Computed values

1. BiSbTe3, Pb-for-Sb substitution (PbSb) in a sheet, 14.3% Pb-doped, at an in-plane biaxial strain of +3%: DFT (PBEsol) (remark: doubtful) work function 5.2 eV
2. titanium monosilicide (TiSi) [Cmmm], (010) facet, 8.2 Å thick film: DFT (r2SCAN) work function 3.5 eV
3. TiGeSi [F222], (110) facet, 4.2 Å thick film: DFT (PBE) work function 3.5 eV
4. NiCuAl2 [P4/mmm], (110) surface, 8.3 Å film: DFT (PBE) work function 4.7 eV
5. AuAl, (001) surface slab, ~12 Å thick, outermost Al replaced by Cd: DFT (PBEsol) work function 4.0 eV
6. molybdenum monocarbide (MoC) [F-43m], (110) facet, 11.5 Å thick film: DFT (PBE) work function 4.8 eV; vs experiment: MoC (phase not stated): work function = 3.8 eV
7. CoCuAl [F-43m], (110) facet, 5.8 Å thick film: optB86b-vdW work function 4.9 eV
8. SiSSe, P-for-Se substitution (PSe) in a sheet, site fraction 1/12: PBE+D3(BJ) (remark: doubtful) work function 5.7 eV
9. RuCuAl4 [P4/nmm], (100) facet, 10.3 Å thick film: r²SCAN+SOC work function 4.4 eV
10. NbW2S5Se [Cm], 2D sheet, 1 layer thick: PBE+D3(BJ) (remark: doubtful) work function 5.7 eV
11. NiAs-type chromium(II) telluride [P63/mmc], (11-20) facet, 4.1 Å thick film: WC work function 4.4 eV
12. trisodium nitride (Na3N) [P6/mmm], (11-20) facet, 4.4 Å thick film: AM05 (remark: doubtful) work function 1.5 eV
13. Cr2AsSb [P-6m2], (11-20) surface, 7.6 Å film: DFT (PBE) work function 4.6 eV
14. CoPdSi2 [P21], (100) facet, 13.8 Å thick film: PW91 work function 4.7 eV
15. B20 RhSn, (001) facet, 5.1 Å thick film: DFT (PBEsol) work function 4.5 eV
16. CuO [P42/mmc], (101) surface, 10.1 Å film: DFT (PBEsol) work function 5.4 eV; vs experiment: CuO (C2/c): work function = 5.34 eV (photoelectric threshold of semiconductor, surface possibly not fully clean)
17. Ge2TeSSe2, neutral S-on-Ge antisite defect (SGe) (next to 2 S and 4 Se) in a sheet, periodic cell with 36 atoms: DFT (r2SCAN) work function 5.5 eV
18. 1T-vanadium(IV) telluride [P-3m1], 2D sheet, N = 2 layers: PBE+D3(BJ) work function 4.6 eV; vs experiment: VTe2 (P-3m1): work function = 4.7 eV (film, 1 layer, (001) face, 300 K, synchrotron photoemission)
19. Ti2VC3 [Immm], (001) facet, 9.0 Å thick film: DFT-LDA work function 3.5 eV
20. HfSi4C5 [I-4], (100) facet, 3.5 Å thick film: MS2 work function 4.4 eV
21. CaMnFeP2 [I-4m2], (100) facet, 3.8 Å thick film: DFT (PBEsol) (remark: doubtful) work function 4.0 eV
22. hcp Y [P63/mmc], (0001) surface, 16.7 Å film: DFT (PBEsol) work function 3.3 eV; vs experiment: Y (P63/mmc): work function = 3.1 eV (photoelectric measurement)
23. hcp zinc metal [P63/mmc], (0001) facet, 21.6 Å thick film: DFT (PBE) work function 4.1 eV; vs experiment: work function = 4.4 eV (single crystal, (0001) face, photoemission)
24. WSeTe, Nb-for-W substitution (NbW) in a sheet, 25% Nb substitution: DFT (PBEsol) (remark: doubtful) work function 4.8 eV
25. WMo6 [R-3], (11-20) surface, 5.9 Å film: DFT (r2SCAN) work function 4.3 eV
26. Ni4As3Bi [Imm2], (100) facet, 9.2 Å thick film: DFT-LDA work function 4.8 eV
27. MnZnS2, (110) surface slab, thickness ≈ 7 Å, indexed as {100} in the underlying cubic cell: DFT-LDA work function 4.5 eV
28. layered LiCoO2 [R-3m], (11-20) surface, 8.4 Å film: DFT (PBEsol) work function 4.4 eV; vs experiment: LiCoO2 (R-3m): work function = 4.36 eV (p-type)
29. AlWMo [I4mm], (100) facet, 8.1 Å thick film: LDA+SOC work function 4.3 eV
30. GeYSbTe4, As-for-Te substitution (AsTe) (next to 3 Ge and 3 Sb) in a sheet, site fraction 1/16: DFT (PBE) (remark: doubtful) work function 5.9 eV
31. CrB-type zirconium monosilicide, (010) facet, 14.9 Å thick film: DFT (PBE) work function 3.2 eV
32. VAl [P4/mmm], (110) surface, 15.1 Å film: DFT (PBEsol) work function 4.4 eV